{"formula": "K2NiF4-type La2CoO4", "xc": "DFT (PBE)", "remark": "doubtful", "density of states within about 0.2 eV of the Fermi energy [states/eV per atom]": 0.467}
{"formula": "orthorhombic Cu6AlGe", "sg": "Pmm2, no. 25", "xc": "DFT-LDA", "density of states within about 0.2 eV of the Fermi energy [states/eV per atom]": 0.275}
{"formula": "purple gold (AuAl2)", "case": "uniaxial strain ε = +1.5% along [001]", "xc": "r2SCAN meta-GGA", "lowest zone-centre optic mode frequency (negative when imaginary) [1/cm]": 228.7}
{"formula": "orthorhombic Ni3O2F4", "sg": "Pmn21, no. 31", "xc": "PET-OMat-S (machine-learned potential)", "remark": "not the ground state", "lowest zone-centre optic mode frequency (negative when imaginary) [1/cm]": 98.99}
{"formula": "cubic cadmium fluoride", "xc": "DFT (PBEsol)", "computed energy gap [eV]": 2.89, "experimental value": "optical gap 8.0 eV (reflection spectroscopy)"}
{"formula": "trigonal ScGa3O6", "sg": "P-3m1, no. 164", "xc": "DFT (PBEsol)", "formation enthalpy [eV atom⁻¹]": -2.32}
{"formula": "K2TaNbO6", "sg": "P4mm", "xc": "DFT (PBE)", "cell length a [angstrom]": 4.011, "lattice parameter c [angstrom]": 8.220, "density ρ [g/cm³]": 5.625, "average distance from each atom to its closest neighbor [angstrom]": 2.119, "shortest O nearest-neighbour distance [angstrom]": 1.877, "d_max from O to its first coordination shell [angstrom]": 2.011}
{"formula": "monoclinic PtPdNi2Ge4", "sg": "Pm, no. 6", "case": "shear strain of +3% between the [100] and [010] directions", "xc": "vdW-DF-cx", "density of states within about 0.2 eV of the Fermi energy [states/eV per atom]": 0.348}